Calculated properties

crystal  symmetry  experimental value  theory  computed band gap E<sub>g</sub> [eV]
Ga<sub>2</sub>GeS  I-42d  -  HSE06  1.6
PbBi<sub>2</sub>CdO<sub>6</sub>  R3  -  vdW-DF3-opt2  1.7
Rh<sub>2</sub>UO<sub>6</sub>  P4<sub>2</sub>/mnm  -  HSE06  2.1
Cs<sub>3</sub>LaF<sub>6</sub>  R-3  -  r2SCAN  6.6
WMo2Te2O15  Cc  -  r2SCAN  1.8
Zn<sub>2</sub>PBr  Pna2<sub>1</sub>  -  DD-r²SCANH with spin-orbit coupling  3.4
CaZn2P2  P-3m1  -  DD-RSH-CAM with spin-orbit coupling  1.6
GeCN<sub>2</sub>  P2/c  -  DD-r²SCANH with spin-orbit coupling  3.3
ordered KSn<sub>0.5</sub>Ge<sub>0.5</sub>H<sub>3</sub>  Pmc2<sub>1</sub>  -  G0W0 with spin-orbit coupling  4.0
Na3SrAu  P4mm  -  r²SCAN+rVV10  0.0
La<sub>2</sub>YNb<sub>3</sub>O<sub>12</sub>  C2/c  -  HSE06  5.3
LiCuF<sub>4</sub>  I4/mcm  -  HSE06  3.7
La<sub>3</sub>ZnCl<sub>3</sub>  Pm-3m  -  r²SCAN+rVV10  0.0
CsSrPSe<sub>2</sub>S<sub>2</sub>  Pnma  -  DD-r²SCANH with spin-orbit coupling  4.1
BaCO<sub>3</sub>  R3m  -  HSE06  6.5
LiSi<sub>2</sub>N<sub>3</sub>  Cmc2<sub>1</sub>  band gap = 6.4 eV (powder)  BEEF-vdW  5.2
monoclinic ZrF<sub>4</sub>  -  -  HSE06  7.0
MoSiO<sub>4</sub>  P-1  -  HSE06  3.2
KSbO2  C2/c  -  G0W0 with spin-orbit coupling  3.8
Te<sub>2</sub>O<sub>3</sub>F<sub>2</sub>  P-1  -  G0W0 with spin-orbit coupling  5.3
MgIn2SnP4  Pmn21  -  r²SCAN+rVV10  1.5
NaCaSbO<sub>4</sub>  Pmc2<sub>1</sub>  -  HSE06  4.0
Ca5As6P2  C2/m  -  HSE06  1.6
ZrCuSiAs-type LaZnAsO  P4/nmm  optical gap = 1.5 eV (direct allowed; weak absorption tail below 3 eV, assigned with bulk data and calculations, optical absorption)  HSE06  1.4